When MoSe$_{2}$ (molybdenum diselenide) in No. 12 is calculated with DFT (LDA), the average volume per atom is 20 Å3/atom. We ran DFT (PBEsol) on intermetallic Ru$_{3}$Al$_{2}$Co$_{7}$ in No. 156 and found that its average volume per atom is 12 Å3/atom. When intermetallic TaAg$_{5}$ in No. 123 is calculated with DFT (PBEsol), the crystallographic density D$_{x}$ is 11.95 g/cm3, the mean nearest-neighbour distance is 2.832 angstrom, the lattice parameter along the a axis is 2.832 angstrom, the c-axis length is 12.48 angstrom and the mean distance between the silver site and the 12 closest atoms is 2.865 angstrom. When Pb2KCuS2F2 in P-4m2 (on the lattice of Pb2AgCuS2F2) is calculated with DFT (PBEsol), the orientationally averaged effective hole mass (harmonic average) is 0.779 m0. When HgZn$_{3}$S$_{2}$Se$_{2}$ in No. 160 is calculated with MACE-MPA-0 (machine-learned potential), the G$_{Hill}$ is 20.90 GPa, the isotropic Young's modulus in the Voigt–Reuss–Hill (VRH) scheme is 55.53 GPa, the c$_{11}$ is 80.59 GPa, the c$_{12}$ is 38.96 GPa, the c$_{13}$ is 34.24 GPa and the c$_{33}$ is 112.4 GPa. We ran BEEF-vdW on UPTe in P4/nmm and found that its DOS within ~0.2 eV of E$_{F}$ is 2.118 states/eV per atom, its spin polarization ratio near the Fermi energy is 86.47 % and its maximum site-projected spin moment is 2.090 Bohr magnetons. Measurements on UPTe (I4/mmm) find an ordered moment of 1.44 μB (for U, 4.2 K, neutron powder diffraction). When Na2Sn2O5 in C2/m is calculated with DFT (LDA) (remark: doubtful), the orientationally averaged effective hole mass (harmonic average) is 3.076 m0. We ran PBEsol+D3(BJ) on MgBeCd2Te4 in P3m1 and found that its orientationally averaged effective hole mass (harmonic average) is 0.287 m0. When C10H10AuN2S8 in P-1 is calculated with HISS+SOC, the computed smallest valence-to-conduction band gap at the same k-point is 0.393 eV. We ran hybrid DFT (HSE06) on intermetallic MgY$_{2}$Ag in No. 99 and found that its DOS within ~0.2 eV of E$_{F}$ is 0.844 states/eV per atom and its average electron speed at the Fermi level is 4.463 10⁵ m/s. When Fe$_{5}$Si (iron silicide) in No. 164 is calculated with PET-OMat-S (machine-learned potential), the c$_{44}$ is 68.74 GPa, the Poisson's ratio (Hill) is 0.293, the polycrystalline longitudinal elastic wave velocity v$_{l}$ is 5.972 km/s, the transverse elastic wave velocity in the polycrystal is 3.231 km/s and the Debye temperature from elastic wave velocities is 480.7 K. When LaMn2 in Fd-3m is calculated with DFT (PBEsol) (remark: not the ground state), the lowest ω$_{opt}$(Γ) (< 0 if imaginary) is 111.4 cm-1. We ran r2SCAN+rVV10 on Mg$_{2}$V$_{2}$O$_{7}$ (magnesium pyrovanadate) in No. 2 (ε_[010] = +1%, uniaxial) and found that its E(ε) − E(0) is 0.408 meV atom⁻¹ and its uniaxial tensile stress (negative in compression) is 1.094 GPa. We ran DFT (r2SCAN) on TiTaNbN$_{3}$ (titanium tantalum niobium nitride) in No. 156 and found that its ΔH$_{f}$ is -1.4 eV atom⁻¹. We ran PBEsol0 on RbLiGeF6 in P312 (+2% biaxial strain in the (11-20) plane) and found that its strong-absorption onset (α = 10 μm⁻¹) is 10.01 eV, its reflectance (589 nm) is 2.041 %, its real refractive index (589 nm) is 1.333, its absorption index k at 589 nm is 0.000, its real refractive index (193 nm) is 1.379 and its absorption index k at 193 nm is 0.000. We ran HISS on NbW5Mo2 in P42/mmc and found that its computed bandgap energy is 0.0 eV.